Cs3Cu20Te13 (Fm-3): calculated and measured properties

Volume. Calculations give 22.64 Å³/atom with DFT-r2SCAN. Measurements give 22.31 Å³/atom (293 K, diffraction).